LuB6 (space group Pm-3m) by r2SCAN meta-GGA (remark: without LO-TO splitting) -> top zone-centre optical mode 1390 cm-1
t-selenium, [0001] axis strained uniaxially by +2% by r2SCAN+D3(BJ) (remark: without LO-TO splitting) -> top zone-centre optical mode 230 cm-1; vs measured: unstrained Se (trigonal selenium, P3121): highest zone-centre phonon 237 cm⁻¹ (single crystal, A1, Raman)
L12 Pt$_3$Pb by r2SCAN meta-GGA (remark: without LO-TO splitting) -> top zone-centre optical mode 150 cm-1
magnesium metasilicate post-perovskite (space group Cmcm), [010] axis strained uniaxially by +1% by r2SCAN meta-GGA (remark: without LO-TO splitting) -> top zone-centre optical mode 828 cm-1; vs measured: unstrained MgSiO3 (R-3): highest zone-centre phonon 802 cm⁻¹ (powder, 293 K, Raman spectroscopy)